MnFeNiGa (F-43m): calculated and measured properties

Net moment. Calculations give 1.014 μB/atom with BLYP, 0.996 μB/atom with DFT-LDA, 1.003 μB/atom with PBEsol+SOC, 1.005 μB/atom with WC, 1.003 μB/atom with DFT (PBEsol), 1.556 μB/atom with HISS, 1.032 μB/atom with DFT (r2SCAN), 1.003 μB/atom with TM, 1.83 μB/atom with hybrid DFT (HSE06) and 1.027 μB/atom with SCAN. In the lab it is 0.8625 μB (saturation moment per atom, 5 K, SQUID magnetometry).

Lattice constant a. Calculations give 5.666 Å with DFT (PBEsol) and 5.718 Å with DFT (r2SCAN). Experiment gives 5.799 Å (powder X-ray diffraction).